DFT results

Compound	Symmetry	Case	Method	Remark	Result	experimental value
TiNbMoAl (110)	P4mm, #99	d_slab = 9.2 Å	hybrid DFT (HSE06)	-	electronic DOS in a window of about ±0.2 eV centered on the Fermi energy 0.556 states/eV per atom	-
Sn2Si5Ge7	P1, #1	substitutional C impurity at the Ge site (site 2 of 7), on 1 of 14 sublattice sites	DFT (r2SCAN)	-	cell length a 3.984 angstrom; lattice constant b 8.904 angstrom; c 9.692 angstrom; mean dopant–neighbour distance over the 4 closest atoms 2.119 angstrom; change in average atomic volume -4.406 %	-
Mg2Ga2S2Se3	P-3m1, #164	isolated sheet, 1 monolayer	HISS	-	conduction band minimum below the vacuum level 3.40 eV	-
ZrTi2V2N5 (110)	I4/mmm, #139	d_slab = 6.4 Å	hybrid DFT (HSE06)	-	theoretical band gap E_g 0.00 eV	-
Au8InSn2	C2/m	-	DFT (PBEsol)	-	electronic DOS in a window of about ±0.4 eV centered on the Fermi energy 0.337 states/eV per atom	-
wolframite-type NiMoO4	-	-	TM	not the ground state	largest on-site spin moment 1.586 μ_B	NiMoO4 (C2/m): ordered moment 1.45 μB (for Ni, 1.5 K, neutron powder diffraction)
La2Sc	R32, #155	-	r2SCAN+SOC	-	electronic DOS in a window of about ±0.4 eV centered on the Fermi energy 1.498 states/eV per atom	-
Y3RhPd2Sn3	P31m, #157	substitutional Bi impurity at the Sn site, on 1 of 9 sublattice sites	DFT (PBEsol)	-	electronic DOS in a window of about ±0.4 eV centered on the Fermi energy 0.448 states/eV per atom	-
Ca6NiAs2 (10-10)	P-62m, #189	d_slab = 6.8 Å	DFT (r2SCAN)	-	mean nearest-neighbor separation 2.902 angstrom; z_max − z_min of the slab's atomic positions 5.786 angstrom; shortest interatomic distance d_min 2.850 angstrom	-
Y2ScAlO6 (11-20)	R-3, #148	d_slab = 8.2 Å	DFT (PBEsol)	-	ionization potential 6.08 eV	-
CoPt5Ni4	P4/mmm, #123	substitutional Zn impurity at the Pt site (site 2 of 3), x_Zn = 20%	DFT (r2SCAN)	-	electronic DOS in a window of about ±0.4 eV centered on the Fermi energy 0.933 states/eV per atom; spin polarization near the Fermi level -51.41 %; total spin moment per cell 5.878 μ_B; largest on-site spin moment 2.130 μ_B	-
Rh2Pd	I4/mmm, #139	substitutional Ru impurity at the Rh site, on 1 of 18 sublattice sites	DFT (PBEsol)	-	substitution energy 0.00 eV	-
Ru2Si	C2/m, #12	-	MGGAC	-	electronic DOS in a window of about ±0.2 eV centered on the Fermi energy 0.620 states/eV per atom	-
K2CdAsH	P21/m, #11	neutral vacancy on the H sublattice, supercell of 30 atoms	DFT (r2SCAN)	doubtful: the result may have an error that comes from the set-up or the analysis	largest on-site spin moment 0.087 μ_B	-
Ba3MoO6	C2/m, #12	-	DFT (PBEsol)	-	polycrystalline transverse sound velocity 1.887 km/s; θ_D from the mean sound velocity 249.9 K	-
Ti5V3O16	P1, #1	-	BEEF-vdW	doubtful: it includes the strain energy of another functional's geometry	energy of mixing ΔE_mix (reference states: TiO2 and VO2, both in space group Pbca) 15.20 meV atom⁻¹	-
Sc3ZrGa12	P4/mmm, #123	neutral vacancy on the Ga sublattice (site 2 of 5), 32-atom host supercell, chemical potentials taken from the elemental phases	DFT (PBEsol)	doubtful	E_form 0.83 eV	-
TiSi (010)	Cmmm, #65	d_slab = 8.3 Å	DFT-LDA	doubtful: it includes the strain energy of another functional's geometry	surface energy 1.51 J m⁻²	-
Ba2Cu2Cd2S5 (100)	C2/m, #12	d_slab = 19.9 Å	HISS+SOC	-	theoretical band gap E_g 2.66 eV	bulk Ba2Cu2Cd2S5 (C2/m): band gap 2.21 eV (UV-vis diffuse reflectance)
4Hb-TaS2	P63/mmc, #194	substitutional Na impurity at the Ta site (site 2 of 2), on 1 of 12 sublattice sites	BEEF-vdW	-	substitution energy 3.23 eV	-
In4Al3P3As4	Cm, #8	substitutional Si impurity at the Al site (site 2 of 3), on 1 of 9 sublattice sites	GAM	doubtful: it includes the strain energy of another functional's geometry	substitution energy 0.81 eV	-
Y3IrPd2Al3 (10-10)	P-62m, #189	d_slab = 18.1 Å	PET-OMAD-S (machine-learned potential)	-	surface energy 1.33 J m⁻²	-
Sr2Ag	C2/m, #12	substitutional K impurity at the Sr site (3-fold site), on 1 of 24 sublattice sites	PET-OMAD-S (machine-learned potential)	-	substitution energy 0.54 eV	-
PdNiGe	P4/nmm	Pb substituting for Pd, 1 in 8	DFT (PBEsol)	-	substitution energy 3.40 eV	-